{"formula": "trigonal CaCd₂P₂", "sg": "P3̄m1", "expt.": "volume 22.28 Å³/atom (diffraction)", "xc": "DFT (PBEsol)", "cell volume per atom [Å^3/atom]": 21.6}
{"formula": "tetragonal SrEuFe₄P₄", "sg": "P4/mmm", "xc": "r2SCAN meta-GGA", "cell volume per atom [Å^3/atom]": 17.1}
{"formula": "tetragonal CeHfO₄", "sg": "P4̄m2", "xc": "r2SCAN meta-GGA", "cell volume per atom [Å^3/atom]": 12.2}
{"formula": "tetragonal Gd₂O₂Br", "sg": "I4/mmm", "xc": "r²SCAN+rVV10", "cell volume per atom [Å^3/atom]": 18.8}
{"formula": "Mg2VB6", "sg": "R-3m", "xc": "r2SCAN meta-GGA", "cell volume per atom [Å^3/atom]": 9.0}
{"formula": "LiThMnSi2", "sg": "P42/mmc", "xc": "r2SCAN meta-GGA", "cell volume per atom [Å^3/atom]": 17.9}
{"formula": "MoMn3B4", "sg": "Pmm2", "xc": "r2SCAN meta-GGA", "cell volume per atom [Å^3/atom]": 9.0}
{"formula": "Rb4Pb3P4S15", "sg": "P1", "xc": "DFT (PBEsol)", "cell volume per atom [Å^3/atom]": 27.4}
{"formula": "trigonal MnF₂", "sg": "P3̄1m", "expt.": "MnF2 (P42/mnm): volume 13.10 Å³/atom (diffraction)", "xc": "DFT (PBE)", "cell volume per atom [Å^3/atom]": 13.2}
{"formula": "monoclinic AgCaF₅", "sg": "C2/c", "case": "non-spin-polarized", "xc": "r2SCAN meta-GGA", "cell volume per atom [Å^3/atom]": 15.4}
{"formula": "CaMgVN3", "sg": "Cc", "xc": "r2SCAN meta-GGA", "cell volume per atom [Å^3/atom]": 13.5}
{"formula": "rhombohedral MgAl₂O(BO₃)₂", "sg": "R3̄c", "xc": "HSE06 hybrid DFT", "cell volume per atom [Å^3/atom]": 11.6}
{"formula": "trigonal CaIr₂As₂", "sg": "P3₂21", "xc": "r2SCAN meta-GGA", "cell volume per atom [Å^3/atom]": 19.9}
{"formula": "CsGaGe2Te6", "sg": "P1", "xc": "HSEsol", "cell volume per atom [Å^3/atom]": 35.0}
{"formula": "MgO", "sg": "Fm-3m", "expt.": "volume 9.34 Å³/atom (296 K, diffraction)", "xc": "HSE06 hybrid DFT", "cell volume per atom [Å^3/atom]": 9.3}
{"formula": "NaLi2Zn3P3", "sg": "R3m", "xc": "r²SCAN+rVV10", "cell volume per atom [Å^3/atom]": 15.8}
{"formula": "Ti2ReFe", "sg": "Fm-3m", "xc": "r2SCAN meta-GGA", "cell volume per atom [Å^3/atom]": 14.2}
{"formula": "trigonal Yb₂O₂S", "sg": "P3̄m1", "xc": "r2SCAN meta-GGA", "cell volume per atom [Å^3/atom]": 15.6}
{"formula": "monoclinic Li₄VO₂F₃", "sg": "C2/m", "xc": "r²SCAN+U", "cell volume per atom [Å^3/atom]": 8.5}
{"formula": "tetragonal LiTaN₂", "sg": "I4₁/amd", "xc": "DFT (PBE)", "cell volume per atom [Å^3/atom]": 10.2}
{"formula": "cubic La₄Ge₃", "sg": "I4̄3d", "xc": "r2SCAN meta-GGA", "cell volume per atom [Å^3/atom]": 29.6}
{"formula": "hexagonal Ni₃Ge₂Si", "sg": "P6₃/mmc", "xc": "r2SCAN meta-GGA", "cell volume per atom [Å^3/atom]": 13.3}
{"formula": "orthorhombic CsCr₂NS₂", "sg": "Pmm2", "xc": "DFT (PBE)", "cell volume per atom [Å^3/atom]": 19.2}
{"formula": "Mn2VF6", "sg": "P42/mnm", "xc": "r²SCAN+U", "cell volume per atom [Å^3/atom]": 13.0}
{"formula": "Mn2OSe", "sg": "I-42d", "xc": "r²SCAN+rVV10", "cell volume per atom [Å^3/atom]": 17.2}
{"formula": "monoclinic CsCoF₆", "sg": "C2/m", "xc": "r²SCAN+U", "cell volume per atom [Å^3/atom]": 17.2}
{"formula": "monoclinic Li₇Ag₅Se₆", "sg": "C2", "xc": "r2SCAN meta-GGA", "cell volume per atom [Å^3/atom]": 19.5}
{"formula": "SrSiF6", "sg": "R-3", "xc": "r2SCAN meta-GGA", "cell volume per atom [Å^3/atom]": 13.7}
{"formula": "tetragonal BaFeSi₂O₆", "sg": "I4/m", "xc": "r²SCAN+U", "cell volume per atom [Å^3/atom]": 14.3}
{"formula": "orthorhombic PbCdTe₂", "sg": "P2₁2₁2₁", "xc": "r²SCAN+rVV10", "cell volume per atom [Å^3/atom]": 33.4}
{"formula": "tetragonal GdGa₂", "sg": "I4₁/amd", "expt.": "GdGa2 (P6/mmm): volume 21.30 Å³/atom (diffraction)", "xc": "r2SCAN meta-GGA", "cell volume per atom [Å^3/atom]": 21.3}
{"formula": "RbNiCrF6", "sg": "Imma", "xc": "r²SCAN+U+rVV10", "cell volume per atom [Å^3/atom]": 14.6}